{"compound": "rhombohedral AgInS₂", "space_group": "R3̄m, #166", "method": "vdW-DF2", "density of states within about 0.2 eV of the Fermi energy [states/eV per atom]": 0.171, "average electron speed at the Fermi level [10⁵ m/s]": 2.607}
{"compound": "monoclinic Hg₂SO₄", "space_group": "P2/c, #13", "system": "biaxially strained by -1.2% in the (001) plane", "experiment": "Hg2SO4 (P2/c): a = 6.28, b = 4.427, c = 8.367 Å (X-ray diffraction, on the paper's own axes)", "method": "r²SCAN+D3(BJ)", "unit-cell edge length a [Å]": 6.260, "b-axis lattice constant [Å]": 4.341, "unit-cell edge length c [Å]": 8.500, "mass density [g/cc]": 7.160, "mean nearest-neighbor separation [Å]": 1.683, "distance from mercury to the closest atom in its first coordination shell [Å]": 2.200}
{"compound": "MoB-type WB", "system": "[100] axis strained uniaxially by +1.5%", "experiment": "unstrained WB (I41/amd): volume 10.27 Å³/atom (diffraction)", "method": "r2SCAN meta-GGA", "cell volume per atom [Å3/atom]": 10.4}
{"compound": "trigonal W₂TiSe₄Te₂", "space_group": "P3m1, #156", "method": "HSE06 hybrid DFT", "density of states within about 0.2 eV of the Fermi energy [states/eV per atom]": 0.194}
{"compound": "orthorhombic Cu₄Zn₃", "space_group": "Immm, #71", "system": "at p = 5 GPa", "method": "AM05", "density of states within about 0.2 eV of the Fermi energy [states/eV per atom]": 0.258}
{"compound": "cubic VN", "system": "at p = 12 GPa", "experiment": "VN (Fm-3m) at ambient pressure: volume 8.82 Å³/atom (293 K, diffraction)", "method": "rSCAN", "cell volume per atom [Å3/atom]": 8.4}
{"compound": "hexagonal LaSeH", "space_group": "P6̄m2, #187", "method": "r2SCAN meta-GGA", "cell volume per atom [Å3/atom]": 19.9}
{"compound": "Heusler UNi₂Sn", "experiment": "volume 17.05 Å³/atom (diffraction)", "method": "N12", "cell volume per atom [Å3/atom]": 16.5}
{"compound": "monoclinic C₁₈H₈N₄O₂", "space_group": "C2/m, #12", "method": "HSE06+D3", "calculated minimum direct band gap [eV]": 2.892}
{"compound": "orthorhombic Nb₃VCr₂Co₂", "space_group": "Cmmm, #65", "method": "r²SCAN-L", "density of states within about 0.4 eV of the Fermi energy [states/eV per atom]": 0.963}
{"compound": "rhombohedral InGa₆P₇", "space_group": "R3m, #160", "method": "DFT (PBEsol)", "hole eff. mass (directional harmonic avg.) [m_e]": 0.299}
{"compound": "triclinic C₇H₆ClNO₄S", "space_group": "P1̄, #2", "system": "[001] axis strained uniaxially by -0.5%", "experiment": "C7H6ClNO4S (P-1): a = 6.975, b = 8.231, c = 8.789 Å (298 K, on the paper's own axes)", "method": "rVV10", "unit-cell edge length c [Å]": 8.590, "mean nearest-neighbor separation [Å]": 1.248, "distance from hydrogen to the closest atom in its first coordination shell [Å]": 1.088, "longest H bond length in the first coordination shell [Å]": 1.099}
{"compound": "orthorhombic SrScS₂", "space_group": "Imma, #74", "system": "C2/m atomic arrangement", "method": "DFT (PBEsol)", "density of states within about 0.4 eV of the Fermi energy [states/eV per atom]": 0.412, "G_VRH [GPa]": 48.05, "VRH Young's modulus [GPa]": 118.9, "highest Gamma-point phonon wavenumber of the calculated cell [cm^-1]": 330.1, "total energy with respect to the R3̄m-ordered phase [meV per atom]": 76.96, "Voigt-Reuss-Hill Poisson ratio ν_VRH": 0.237}
{"compound": "tetragonal HfNb₅CrN₇", "space_group": "I4mm, #107", "method": "OFR2", "calculated electronic band gap [eV]": 0.00}
{"compound": "orthorhombic Pb₃SnS₂Se₂", "space_group": "Pmm2, #25", "method": "HSE06 hybrid DFT", "calculated minimum direct band gap [eV]": 0.420}
{"compound": "orthorhombic Ti₅W₃CN₃", "space_group": "Imm2, #44", "system": "at p = 4 GPa", "method": "r2SCAN meta-GGA", "cell volume per atom [Å3/atom]": 12.2}
{"compound": "monoclinic VPtSe₃Te", "space_group": "C2/m, #12", "method": "DFT-LDA", "density of states within about 0.4 eV of the Fermi energy [states/eV per atom]": 0.624, "spin polarization ratio near the Fermi energy [%]": 41.26, "maximum atom-resolved spin moment [μB]": 1.222}
{"compound": "monoclinic ordered Hf₀.₅Ti₀.₅Si₀.₅Ge₀.₅", "space_group": "P2₁/m, #11", "system": "biaxially strained by +0.8% in the (001) plane", "method": "DFT (PBEsol)", "calculated electronic band gap [eV]": 0.00}
{"compound": "Ni2SSe2", "space_group": "R-3m", "system": "at 3 GPa", "method": "LDA+SOC", "density of states within about 0.2 eV of the Fermi energy [states/eV per atom]": 0.594}
{"compound": "orthorhombic K₂SnAs₂", "space_group": "Ibam, #72", "system": "[010] axis strained uniaxially by +0.8%", "method": "CHGNet 0.3.0+D3(BJ) (machine-learned potential)", "strain energy per atom [meV per atom]": 0.092, "uniaxial normal stress (compression negative) [GPa]": 0.099}
{"compound": "trigonal Nb₃CrC₂N₂", "space_group": "P3m1, #156", "system": "AFM, alternating (0001) planes", "method": "v2-sregTM", "magnetic moment per atom [μB per atom]": 0.00}
{"compound": "tetragonal CSe₂", "space_group": "P4₂/mnm, #136", "method": "DFT-LDA", "remark": "doubtful", "hole eff. mass (directional harmonic avg.) [m_e]": 1.025}
{"compound": "rhombohedral Pt₆Ga₈Si", "space_group": "R3̄, #148", "method": "r²SCAN+rVV10", "cell volume per atom [Å3/atom]": 16.1}
{"compound": "orthorhombic ordered PbS₀.₂₅Se₀.₂₅Te₀.₅", "space_group": "Imma, #74", "system": "Imma site ordering, fraction of unlike pairs = 62%", "method": "N12-SX", "calculated electronic band gap [eV]": 0.57}